Computed values

With DFT-PBEsol, we obtain for tetragonal ZnSnAs2 (space group I-42d) (fixed ZnSnSb2 cell) (remark: without LO-TO splitting) an ω_max(Γ) of 171 cm-1. Calculations on rhombohedral PbHgTe2 (space group R-3m) with optB88-vdW yield a Debye temperature Θ_D from the average sound velocity of 125.1 K. Calculations on bcc V (at p = 3 GPa) with RPBE yield a cell volume per atom of 13.7 Å3/atom. As measured, V (Im-3m) at ambient pressure has a volume of 13.88 Å³/atom (diffraction). Calculations on monoclinic K2SnCl6 with HSE06@PBE yield a computed band gap of 4.22 eV. Calculations on orthorhombic YSc2In2N5 (space group Imm2) with DFT-PBE yield an E_form of -0.93 eV/atom. Calculations on double perovskite Cs2AgSbCl6 (space group Fm-3m) with DFT-PBE yield a computed E_g^dir of 2.354 eV. With optB88-vdW, we obtain for YAgF4 (space group R-3m) a cell volume per atom of 15.0 Å3/atom. With PBEsol+D3, we obtain for cubic Ca3PbF8 (space group Pm-3m) a hole effective mass (harmonic mean over directions) of 2.165 mₑ, a Voigt–Reuss–Hill shear modulus of 39.19 GPa, an E_Hill of 103.0 GPa, a stiffness matrix element C11 of 156.0 GPa and a stiffness matrix element C12 of 60.66 GPa.